Calculated properties

compound & space group & theory & result & lab value \\
\hline
Ca2SnS4 & Pbam & HSE06 hybrid DFT & calculated minimum direct band gap 1.81 eV; calculated band gap including spin-orbit coupling 1.70 eV; calculated SOC-corrected minimum direct gap 1.81 eV & Ca2SnS4 (orthorhombic): band gap = 2.32 eV \\
VTiTlF$_6$ & C2/c & HSE06 hybrid DFT & calculated minimum direct band gap 2.81 eV; calculated band gap including spin-orbit coupling 2.79 eV & - \\
YK$_2$RbF$_6$ & P2$_1$/c & HSE06 hybrid DFT & calculated minimum direct band gap 8.58 eV; calculated band gap including spin-orbit coupling 8.47 eV & - \\
NaLuC$_2$O$_6$ & C2/c & HSE06 hybrid DFT & calculated minimum direct band gap 6.75 eV; calculated band gap including spin-orbit coupling 6.66 eV & - \\
Li$_6$Rb$_5$B$_{11}$O$_{22}$ & C2 & r2SCAN meta-GGA & calculated minimum direct band gap 5.13 eV & - \\
RbGdP2S6 & P-1 & HSE06 hybrid DFT & calculated minimum direct band gap 3.49 eV & - \\
Mn$_3$Li$_2$SbO$_8$ & P$\bar{1}$ & r2SCAN+U & calculated minimum direct band gap 1.30 eV; calculated band gap including spin-orbit coupling 1.13 eV & - \\
Rb2KAlCl6 & Fm-3m & r2SCAN+rVV10 & calculated minimum direct band gap 5.51 eV & - \\
C$_{26}$H$_{34}$O$_8$ & P1 & HSE06 hybrid DFT & calculated minimum direct band gap 4.50 eV; calculated band gap including spin-orbit coupling 4.50 eV & - \\
CoCuRbCl$_4$ & P2$_1$/m & HSE06 hybrid DFT & calculated minimum direct band gap 3.34 eV & - \\
Ga$_2$AuCuO$_4$ & P$\bar{6}$m2 & HSE06 hybrid DFT & calculated minimum direct band gap 2.90 eV; calculated band gap including spin-orbit coupling 1.38 eV; calculated SOC-corrected minimum direct gap 2.61 eV & - \\
Pu$_2$TlRb$_3$O$_9$ & P$\bar{3}$m1 & HSE06 hybrid DFT & calculated minimum direct band gap 1.81 eV & - \\
OsLiRbO$_4$ & I$\bar{4}$ & HSE06 hybrid DFT & calculated minimum direct band gap 2.58 eV; calculated band gap including spin-orbit coupling 2.42 eV; calculated SOC-corrected minimum direct gap 2.45 eV & - \\
Th$_2$BO$_8$P & P2$_1$/c & HSE06 hybrid DFT & calculated minimum direct band gap 6.66 eV; calculated band gap including spin-orbit coupling 6.66 eV; calculated SOC-corrected minimum direct gap 6.66 eV & - \\
TlK$_5$F$_6$ & C2/m & HSE06 hybrid DFT & calculated minimum direct band gap 6.12 eV; calculated band gap including spin-orbit coupling 5.73 eV; calculated SOC-corrected minimum direct gap 5.77 eV & - \\
C$_4$HF$_3$N$_2$O & P2$_1$/c & HSE06 hybrid DFT & calculated minimum direct band gap 4.18 eV; calculated band gap including spin-orbit coupling 4.18 eV & - \\
NbInKCl$_6$ & P$\bar{3}$1c & r2SCAN+rVV10 & calculated minimum direct band gap 0.35 eV & - \\
KCu5V3O13 & P-1 & r2SCAN+U & calculated minimum direct band gap 1.84 eV & - \\
Mg$_2$Li$_3$SbO$_6$ & C2/m & HSE06 hybrid DFT & calculated minimum direct band gap 5.83 eV; calculated band gap including spin-orbit coupling 5.70 eV; calculated SOC-corrected minimum direct gap 5.83 eV & - \\
alpha-PbO & P4/nmm & HSE06 hybrid DFT & calculated minimum direct band gap 3.23 eV; calculated band gap including spin-orbit coupling 1.84 eV; calculated SOC-corrected minimum direct gap 3.04 eV & smallest direct gap = 2.84 eV (300 K, optical absorption), band gap = 1.92 eV (α-PbO litharge, tetragonal) \\
CuGaAl4Se8 & P-42m & HSE06 hybrid DFT & calculated minimum direct band gap 2.22 eV; calculated band gap including spin-orbit coupling 2.01 eV & - \\
UGa$_2$PbCl$_8$ & P2/m & HSE06 hybrid DFT & calculated minimum direct band gap 2.61 eV & - \\
Cd$_2$Rb$_3$Br$_3$Cl$_4$ & Immm & HSE06 hybrid DFT & calculated minimum direct band gap 3.59 eV; calculated band gap including spin-orbit coupling 3.07 eV & - \\
CaNb3O6 & Immm & HSE06 hybrid DFT & calculated minimum direct band gap 0.49 eV & - \\